We ran LAK on AlIn3PAs3 [Pm] (at 3 GPa) and found that its m_e* is 0.10 m₀. We ran PET-OMat-S (machine-learned potential) on TaYLi [P6_3/mmc, hexagonal] and found that its C44 is 15.75 GPa. When Ta2ZrSi6 [C222] is calculated with MACE-MPA-0 (machine-learned potential), the bulk modulus K is 209 GPa. When greenockite (CdS) (at p = 2 GPa) is calculated with PBEsol (remark: without LO-TO splitting), the highest Γ-point phonon frequency is 309 1/cm. Experiment gives CdS (F-43m) a highest zone-centre phonon of 246 cm⁻¹ (film, 4.1 nm, 100 K, in situ resonant Raman). We ran RPBE on GaMn3N [Pm-3m, cubic] and found that its DOS near E_F (about ±0.2 eV) is 0.789 states/eV per atom, its spin polarization around the Fermi energy is -28.17 % and its maximum site-projected spin moment is 1.020 μ_B. Measurements on GaMn3N (Pm-3m) find an ordered moment of 2.34 μB (cubic, for Mn, 4.2 K). When Nb2Ta2As4SbP3 [Cm, monoclinic] (under biaxial strain of -1.5% in the (010) plane) is calculated with PBEsol, the strain-induced change in total energy is 8.981 meV/atom and the mean biaxial stress (tension positive) is -5.435 GPa. When Al2PAs [P-4m2, tetragonal] is calculated with PET-MAD-S 1.6 (machine-learned potential), the volume per atom is 22 Å3/atom. When Cs2PNO6 [Pm, monoclinic] (under biaxial strain of -1% in the (100) plane) is calculated with PBE0@PBE, the calculated bandgap is 5.9 eV.